First-principles data

Formula; Space group; Case; Theory; Remark; IP [eV]; measured
TiO2; -; (100) film, about 9 Å thick; HSEsol; -; 8.82; -
rhombohedral SiC₃(112̄0) surface; R3m; 4.2 Å film; PBE+D3(BJ); -; 4.46; -
rhombohedral chromic bromide; -; sheet, 2 layers; HSE06; doubtful: the step to a band edge, which was taken from another method's bands, may not hold here; 7.45; -
rhombohedral scandium sesquitelluride; R3̄m; sheet, 1 layer; PBE+D3(BJ); -; 5.17; -
Ga2AlP3; I-4m2; (100) surface, 5.8 Å film; PBE+D3; -; 5.40; -
hexagonal boron nitride; P6̄m2; sheet, 2 layers; HSE06; doubtful; 6.64; -
ordered SnPtSe₃.₅S₀.₅; -; sheet; r²SCAN; doubtful; 5.78; -
stannic sulfide; -; sheet; HSE06; -; 7.31; -
Ruddlesden-Popper barium orthoplumbate(001) surface; I4/mmm; 6.7 Å film; HSE06@PBE; -; 4.77; -
monoclinic GeSi₂N₄(010) surface; P2₁/m; 6.0 Å film; HSE06@PBE; -; 7.02; -
Al₂CTe; -; (11-20) film, about 7 Å thick (on the ordered crystal's own axes); LDA; -; 4.80; -
1T-Li₂MnO₂(0001) surface; -; 10.5 Å film; PBEsol+U; -; 2.46; -
orthorhombic ZrSnS₄(110) surface; Imma; 10.2 Å film; LDA; -; 6.35; -
ordered Cs₀.₅Rb₀.₅AuSe; -; (010) film, about 11 Å thick (on the ordered crystal's own axes), with Ag for the outermost Rb; PBEsol; -; 4.56; -
defect stannite zinc indium selenide(101) surface; I4̄2m; 5.1 Å film; PBE+D3; -; 6.18; -
ordered BiBr₀.₅I₂.₅; -; sheet; MS2; doubtful; 6.73; -
monoclinic lanthanum orthoborate(010) surface; -; 7.7 Å film; PBE; -; 6.23; -
ottemannite Sn2S3; Pnma; (010) surface, 3.8 Å film; PBEsol; -; 5.92; Sn2S3 (Pnma): ionisation energy 4.66 eV (single crystal, XPS valence band edge and secondary electron cutoff)
trigonal PbSn₂SSe₂(101̄0) surface; P3̄m1; 10.9 Å film; PBE; -; 4.62; -
monoclinic lithium metaborate(010) surface; -; 4.4 Å film; HSE06@PBE; -; 8.74; -
PdF2; Pa-3; (001) surface, 7.9 Å film; r²SCAN; doubtful: the cells may differ in a second way, such as a distortion that only some of them made, so their differences needn't come from the stated change; 6.77; -
galena (lead monosulfide); -; (001)-oriented surface, 12.1 Å film; r²SCAN+rVV10; -; 4.64; PbS (Fm-3m): ionisation energy 5 eV (photoemission threshold)
CdTeMoO6; P-421m; sheet, 2 layers; r²SCAN+D3(BJ); -; 8.30; -
trigonal Ga₂BSbAs₂(112̄0) surface; P3m1; 3.9 Å film; r²SCAN+D3(BJ)-ATM; -; 5.33; -
B2 caesium bromide(110) surface; -; 12.0 Å film; PBEsol; -; 5.23; CsBr (Pm-3m): ionisation energy 7.29 eV (photoelectric threshold)
SrBiTe₂F; -; sheet; HSE06; doubtful: the k-mesh, or the interpolation on it, may be too coarse; 5.46; -
tetragonal GaAl₂As₃(100) surface; I4̄m2; 8.0 Å film; PBE; -; 5.22; -
molybdenum(IV) selenide; -; sheet; PBEsol; -; 5.36; -
monoclinic Hf₃SSe₅; Cm; sheet, 2 layers; PBE+D3(BJ); -; 5.51; -
wurtzite GaSb; P63mc; (10-10) surface, 7.6 Å film; PBE; -; 4.59; GaSb (F-43m): ionisation energy 4.71 eV (photothreshold)
diamond cubic Si; Fd-3m; (111) surface, 12.6 Å film, hydrogen-capped; rSCAN; -; 4.95; -
Sb2Se2Te; -; sheet; HSE06; doubtful; 5.20; -